Simulation summary

anti-CdI2-type dititanium oxide (space group P-3m1, no. 164), under biaxial strain of +0.5% in the (0001) plane by LDA -> average volume per atom 11.6 A^3/atom
GeSi7 (space group Pmm2) by SevenNet-l3i5 (machine-learned potential) -> incompressibility 89 GPa
Cs2HfI6 (space group Fm-3m), +3% biaxial strain in the (110) plane, other dimensions held by PET-OMAD-S (machine-learned potential) (remark: without LO-TO splitting) -> ω_max(Γ) 149 cm^-1
AlLa (space group Pm-3m, no. 221) by rev-vdW-DF2 -> average volume per atom 27.1 A^3/atom
CoNi4Cu5 (space group P-6m2), -2.25% biaxial strain in the (0001) plane by rev-vdW-DF2 (remark: doubtful) -> average volume per atom 10.7 A^3/atom
Mo4SSe4Te3 (space group P3m1, no. 156), under biaxial strain of +3% in the (0001) plane by HSEsol (remark: doubtful: the step to a band edge, which was taken from another method's bands, may not hold here) -> computed energy band gap 0.00 eV
Ag3Fe3MnO8 (space group R-3m) by PBE+U -> formation energy per atom -1.26 eV atom⁻¹
B5AlN6 (space group P3m1, no. 156) by PET-OMAD-S (machine-learned potential) -> incompressibility 319 GPa
Mn2NiO3 (space group P-3m1, no. 164) by rigid-ion Morse (force field) -> average volume per atom 10.3 A^3/atom
YAu2 (space group I4/mmm, no. 139) by PET-OMat-S (machine-learned potential) -> lowest optical phonon frequency at Γ (imaginary shown as negative) 69.68 cm^-1
Zr3Sn3N8 (space group R-3m, no. 166) by PET-OMat-S (machine-learned potential) -> elastic constant C44 75.73 GPa, Hill-averaged Poisson ratio 0.290, speed of sound (longitudinal, polycrystalline) 6.666 km/s, aggregate shear-wave velocity V_S 3.623 km/s, Debye temperature from elastic wave velocities 501.8 K
SrPbCuO3 (space group Imm2, no. 44), at p = 5 GPa by PBEsol -> longest Sr–X distance (X = first-shell neighbor) 2.595 Å, ΔV/V_0 -4.195 %
Cd2SeTe (space group Pmn21, no. 31), +2.25% shear deformation between [001] and [100] by r²SCAN -> E(ε) − E(0) 0.613 meV per atom, shear stress τ 0.270 GPa
Sb2SSeI2 (space group Pmn21, no. 31), uniaxial [010] strain of +2.4%, laterally clamped by PBE+D4 (remark: doubtful) -> reciprocal of the direction-averaged inverse hole effective mass 1.879 mₑ
Na2MoO4 (sodium molybdate) (space group Fd-3m, no. 227), under biaxial strain of -1% in the (001) plane by BLYP -> computed direct gap E_g,dir 4.037 eV; vs observed: unstrained Na2MoO4 (Fd-3m): optical gap 4.57 eV (absorption edge from [F(R)hv]^2 plot, UV-Vis diffuse reflectance)
SnGe3Si2N8 (space group Pm, no. 6), under biaxial strain of +1.5% in the (001) plane by PET-OMat-S (machine-learned potential) -> E(ε) − E(0) 4.475 meV per atom, average in-plane stress (tensile positive) 3.720 GPa
NbMoN2 (space group P-3m1, no. 164), at p = 15 GPa by WC -> density of states N(E) averaged over approximately E_F ± 0.2 eV 0.373 states/eV per atom, Fermi-surface average of v_F 6.379 10⁵ m/s
CdMn2ZnTe4 (space group R3m, no. 160), -0.8% uniaxial deformation along [11-20] by PBE -> length of lattice vector a 4.520 Å, lattice constant c 44.15 Å, density 5.118 g/cc, mean NN distance 2.732 Å, shortest bond length from Zn to its first coordination sphere 2.684 Å, longest Zn–X distance (X = first-shell neighbor) 2.742 Å
CaSrZr2O6 (space group Cmmm) by MACE-MPA-0+D3(BJ) (machine-learned potential) -> average volume per atom 13.8 A^3/atom
Mg2ZnO3 (space group P-3m1, no. 164), uniaxial [0001] strain of +1.6%, laterally clamped by HSE06@PBE -> computed energy band gap 4.83 eV
NbTaP2 (space group P-6m2, no. 187) by optB88-vdW -> Fermi-surface average of v_F 3.634 10⁵ m/s
La2Al3In (space group Pmm2, no. 25) by PBEsol -> lowest optical phonon frequency at Γ (imaginary shown as negative) 72.75 cm^-1
ZnSiO3 (zinc metasilicate) (space group R32, no. 155) by PBE -> computed energy band gap 3.31 eV
ZrWN2 (space group P-6m2, no. 187) by SevenNet-0 (machine-learned potential) -> formation energy per atom -0.86 eV atom⁻¹
ZnCdSSe (space group Pm, no. 6), -2% uniaxial deformation along [010] by PBE -> average volume per atom 24.5 A^3/atom
InSbTe3, two-dimensional (2D) nanosheet, constrained to the BiSbTe3 lattice by PBE -> mean NN distance 3.008 Å, out-of-plane distance between the outermost atoms 7.125 Å, average distance from the In site to its 6 nearest neighbors 3.077 Å
In4BAsSb4 (space group R3m, no. 160) by PET-OMAD-S (machine-learned potential) -> incompressibility 49 GPa
ScSbSe2Te (space group R3m, no. 160), +2.25% uniaxial deformation along [1-100] by MACE-MPA-0+D3(BJ) (machine-learned potential) -> average volume per atom 26.5 A^3/atom
ZrSi3O8 (space group Fmm2, no. 42) by LDA -> computed energy band gap 4.98 eV
Pb2HfTiO6 (space group P4/mmm, no. 123) by PBE+U -> average volume per atom 13.5 A^3/atom
NbAs (space group I41md), +3% biaxial strain in the (100) plane, other dimensions held by HSE03 -> computed energy band gap 0.00 eV; vs observed: unstrained NbAs (I41md): band gap 0 eV (metallic, no gap)
SnWO5 (space group Pmc21, no. 26), +2% uniaxial deformation along [001] by PBEsol (remark: doubtful: two programs disagree under PBEsol) -> reciprocal of the direction-averaged inverse hole effective mass 4.669 mₑ